First-principles data

intermetallic Mg3HfIr8 (P3m1) by MACE-MPA-0 (machine-learned potential) => V/N 16.4 Å^3/atom
cesium erbium oxide (CsErO2) (R-3m) by GGA-PBEsol => V/N 17.7 Å^3/atom
Mo3Co4Sn2 (P-3m1) by HSE => V/N 14.6 Å^3/atom
CsNbO3 (P4mm) by HSE => V/N 18.1 Å^3/atom; vs expt.: CsNbO3 (P21/c): volume 18.67 Å³/atom (diffraction)
intermetallic LaAuGa (P6_3/mmc) by SevenNet-l3i5 (machine-learned potential) => V/N 24.5 Å^3/atom
intermetallic Mn3Co4 (I4mm) by PET-OMat-S (machine-learned potential) => V/N 11.4 Å^3/atom
tantalum tungsten zirconium carbide (TaWZr2C4) (R-3m) by GGA-PBEsol => V/N 11.5 Å^3/atom
Na4Si3Ge (Pmm2), +1% biaxial strain parallel to (010) by GGA-PBEsol => V/N 24.0 Å^3/atom
Ti7C2N5 (C2/m) by MACE-MPA-0 (machine-learned potential) => V/N 9.7 Å^3/atom
hafnium zirconium oxide (HfZr3O8) (P-4m2) by MACE-MPA-0 (machine-learned potential) => V/N 11.6 Å^3/atom
intermetallic Mg4GaPb (R-3m) by GGA-PBEsol => V/N 24.4 Å^3/atom
MAX-phase V2GaC, +1.2% biaxial strain parallel to (10-10) by MACE-MPA-0 (machine-learned potential) => V/N 12.1 Å^3/atom
zirconium titanium tin sulfide (ZrTiSnS6) (R3) by HSE06+D3 => V/N 22.2 Å^3/atom
MnCo3Pt2Ni2 (P-4m2) by SevenNet-0 (machine-learned potential) => V/N 12.4 Å^3/atom
cubic perovskite caesium lead chloride by r²SCAN => V/N 36.5 Å^3/atom; vs expt.: volume 35.22 Å³/atom (diffraction)
CdZn5Se4Te2 (P31m), -1.6% biaxial strain parallel to (0001) by GGA-PBEsol => V/N 24.6 Å^3/atom
In2GaTe2S (P4mm), at 4 gigapascals by r2SCAN+D3(BJ) => V/N 25.8 Å^3/atom
intermetallic Ni4Cd3Al (I4/mmm) by r²SCAN => V/N 14.0 Å^3/atom
strontium titanium osmium oxide (Sr2TiOsO6) (Fm-3m) by LAK => V/N 12.5 Å^3/atom
InAlS2 (R-3m) by optB88-vdW => V/N 21.3 Å^3/atom
intermetallic ZrCo2Al (Fm-3m) by OFR2 => V/N 13.5 Å^3/atom
Li2CsICl2 (I-42m) by GGA-PBEsol => V/N 28.3 Å^3/atom
intermetallic MgY3Sn2 (P4/mmm) by vdW-DF2 => V/N 28.4 Å^3/atom
AuCu3-type PuAl3, +3% biaxial strain parallel to (001) by r²SCAN => V/N 19.8 Å^3/atom
NbSTe (F-43m) by AM05 => V/N 24.2 Å^3/atom
TiZr3SSe7 (P3m1) by rVV10 => V/N 24.8 Å^3/atom
intermetallic Au2InBi2 (P6_3/mmc), at 8 gigapascals by r²SCAN => V/N 24.1 Å^3/atom
α-tellurium(IV) oxide, uniaxial strain ε = +2% along [001] by LAK => V/N 15.6 Å^3/atom; vs expt.: unstrained TeO2 (P41212): volume 14.66 Å³/atom (diffraction)
magnesium zinc sulfide (MgZnS2) (P-4m2), -0.75% biaxial strain parallel to (001) by SevenNet-l3i5 (machine-learned potential) => V/N 21.5 Å^3/atom
intermetallic Ta2VFe3 (R-3m), +4.5% biaxial strain parallel to (0001) by SevenNet-0 (machine-learned potential) => V/N 14.0 Å^3/atom
intermetallic CdLaAu2Zn2 (P-3m1) by GGA-PBEsol (remark: doubtful: it relaxed to a cell whose proportions differ from the given one's by over 8%) => V/N 20.1 Å^3/atom
intermetallic Ti2Ni3 (Cmcm), uniaxial strain ε = +1% along [100] by MACE-MPA-0 (machine-learned potential) => V/N 13.0 Å^3/atom